Calculations on TlBiSTe in R3m with SevenNet-0 (machine-learned potential) yield a shear modulus (VRH average) of 11.06 GPa, an E_Hill of 29.25 GPa, an elastic constant C11 of 48.28 GPa, an elastic constant C12 of 20.82 GPa, an elastic constant C13 of 20.69 GPa and an elastic constant C33 of 31.56 GPa.

Calculations on Sc₄AsTeSeS in P2/m, No. 10 with SCAN yield a density of states N(E) averaged over approximately EF ± 0.4 eV of 0.459 states/eV per atom.

With DFT-PBEsol, we obtain for W2Pd2AgAu in Imma (at 12 GPa) a density of states N(E) averaged over approximately EF ± 0.4 eV of 0.435 states/eV per atom.

Calculations on PbCsGeO₃F in P6̄m2, No. 187 with DFT-HSE06 yield a calculated band gap of 4.32 eV.

Calculations on silver zinc tin sulfide (Ag₂ZnSnS₄) in C2, No. 5 with MACE-MPA-0 (machine-learned potential) yield a relative energy vs. I4̄2m ordering of -15.99 meV atom⁻¹.

Calculations on rhombohedral molybdenum(IV) sulfide (+1.5% shear strain between [1-100] and [0001]) with HSE06+D3 (remark: doubtful) yield a CBM effective mass of 0.60 m_e. Experimentally, MoS2 (P63/mmc) has an electron mass of 0.85 m_e (approximate, electron-doped surface layer, density of order 1e13 cm-2, ARPES).

With DFT (LDA), we obtain for SnTaTeS₂Se in Cm, No. 8 a calculated band gap of 0.00 eV.

With r2SCAN+D3(BJ), we obtain for krypton (Kr) in P6₃/mmc, No. 194 (at 1 GPa) a calculated smallest valence-to-conduction band gap at the same k-point of 8.140 eV. Measurements on Kr (Fm-3m) at ambient pressure find a band gap of 11.6 eV (exciton series limit in absorption and reflection).

Calculations on CaHOBr in P6₃mc, No. 186 with HSE12 yield a calculated smallest valence-to-conduction band gap at the same k-point of 6.183 eV and a harmonic average of the effective mass of holes over crystal directions of 1.024 m_e.

With DFT-r2SCAN, we obtain for NiSrBr₆ in R3̄, No. 148 (remark: doubtful) a harmonic average of the effective mass of holes over crystal directions of 2.329 m_e.

With DFT-PBEsol, we obtain for C10H10O4Se2 in P-1 (remark: doubtful: it includes the strain energy of another functional's geometry) a heat of formation of -0.32 eV atom⁻¹.

Calculations on NiPt₄Co₂Fe in P2/m, No. 10 with DFT-PBEsol yield a heat of formation of -0.11 eV atom⁻¹.